Calculated properties

ordered In₀.₈Ga₀.₂As₀.₄Sb₀.₆ in Cm, (010) surface, 6.7 Å film by PBEsol+D3 => theoretical band gap 0.31 eV
NiHg2CdPb2 in R-3m, (11-20) surface, 9.3 Å film by DFT-PBE => density of states within about 0.2 eV of the Fermi level 0.515 states/eV per atom
M'-gadolinium orthotantalate, Zr-on-Ta substitution, 1 in 4 by DFT-PBEsol => net spin moment of the cell 27 μB, largest spin moment on one atom 6.772 μB
ordered Na₀.₅Li₀.₅ScTe₂ in P4/mmm, neutral Te monovacancy (next to 2 Li and 4 Sc), 32-atom cell, from the pure elements by RPBE (remark: doubtful: it includes the strain energy of another functional's geometry) => formation energy 2.39 eV
L10 NiMn by DFT-PBEsol => magnetic moment 2.20 μB per atom
Co₂PtSi₆ in P3̄m1, (101̄0) surface, 13.2 Å film by PW91 => work function 4.84 eV
beta-trigermanium tetranitride, (0001) surface, 7.8 Å film by HSE06@PBE => ionization energy 6.79 eV
Mg₃NH₃ in Pm3̄m by HSE06@PBE => theoretical widest gap near the Fermi level 4.420 eV, theoretical gap between filled and empty levels 4.420 eV
ordered AgAsS₁.₅Se₁.₅ in Cm by PET-OMat-S (machine-learned potential) => volume 24.3 Å³ per atom
GeAsSe, neutral Se vacancy in a sheet, 24-atom cell by PBE+D3(BJ) (remark: doubtful) => electron affinity 4.18 eV
ordered Hg₀.₂Zn₀.₈Se₀.₆Te₀.₄ in R3m by DFT-HSE06 => theoretical band gap 0.41 eV
ordered In₀.₅Al₀.₅As₀.₃₇₅Sb₀.₆₂₅ in Cm, neutral As antisite on the Al site (next to 4 Sb), 48-atom cell by DFT-PBEsol (remark: doubtful) => net spin moment of the cell 0.264 μB, largest spin moment on one atom 0.018 μB
ordered MgGe₀.₅Si₀.₅N₂ in P2₁, neutral Mg monovacancy (site 2 of 2), 32-atom cell, from the pure elements by DFT-PBEsol => formation energy 6.54 eV
fluorite-type PtAl2 in Fm-3m, (110) surface, 10.4 Å film by PET-OMAD-S (machine-learned potential) => surface energy 1.45 J/m²
cesium silicofluoride in Fm3̄m, (110) surface, 12.5 Å film by DFT-r2SCAN => electron affinity 0.72 eV
zinc-blende Si₀.₅Ge₀.₅ in F4̄3m, Bi-on-Si substitution, 12.5% Bi by DFT-PBEsol => lattice constant a 5.656 Å, mean distance from the doped site to its 4 nearest neighbours 2.680 Å, change in volume per atom 5.476 %
Nb2W2S3Se5 in P3m1 by GFN1-xTB (tight binding) => density of states within about 0.4 eV of the Fermi level 0.539 states/eV per atom
TaSiC₂ in P6₃mc, neutral F in an interstitial position, 32-atom cell by DFT-PBE => density of states within about 0.4 eV of the Fermi level 0.323 states/eV per atom
Ge₄OS₃ in Pm, In-on-Ge substitution (site 2 of 4), 25% In by rev-vdW-DF2 => lattice constant a 4.923 Å, lattice constant b 3.522 Å, lattice constant c 9.396 Å, mean distance from the doped site to its 3 nearest neighbours 2.591 Å, change in volume per atom 2.818 %
WZ indium monophosphide, (101̄0) surface, 10.8 Å film by DFT-PBEsol => electron affinity 4.13 eV; vs experimental value: InP (cubic, F-43m): electron affinity = 4.4 eV
perovskite sodium trifluorozincate, (001) surface, 10.8 Å film by HSE06@PBE => theoretical smallest direct gap 6.184 eV
InAlS₃ in R3̄, neutral Al monovacancy, 30-atom cell, from the pure elements by MACE-MPA-0 (machine-learned potential) => formation energy 4.12 eV
zinc-blende Sn₀.₅Ge₀.₅, neutral Sn monovacancy, 32-atom cell, Sn-rich by PET-MAD-S 1.6 (machine-learned potential) => formation energy 2.92 eV
ordered In₀.₅Al₁.₅O₃ in R3 by DFT-PBE => electron effective mass 0.35 electron masses
titanium(IV) carbide in P6₃/mmc, (0001) surface, 8.6 Å film by DFT-PBE => electron affinity 4.06 eV
perovskite barium zirconium trisulfide in Pnma, (100) surface, 3.5 Å film by HSE06@PBE => electron affinity 3.47 eV
BaCaTi2O6 in I-42m by MACE-MPA-0 (machine-learned potential) => volume 12.4 Å³ per atom
rock-salt TiN in Fm-3m by AM05 => volume 9.3 Å³ per atom; vs experimental value: volume = 9.51 Å³/atom (diffraction)
ordered Cd₀.₅Zn₀.₅Se₀.₅Te₀.₅ in P3m1 by PET-OMAD-S+D3(BJ) (machine-learned potential) => highest zone-centre vibration of the computed cell 204.9 cm⁻¹
rh-diindium trioxide, (0001) surface, 4.9 Å film by HSE06@PBE => theoretical smallest direct gap 2.600 eV; vs experimental value: bulk In2O3 (cubic bixbyite, Ia-3): band gap = 2.9 eV
Cs2MgTiBr6 in P-3m1 by optB88-vdW (remark: doubtful: it includes the strain energy of another functional's geometry) => energy of mixing from CsTiBr3 and CsMgBr3 in the P63/mmc structure 22.48 meV/atom
Al₄BSb₅ in Imm2, (100) surface, 4.2 Å film by DFT-PBEsol => surface energy 0.54 J/m²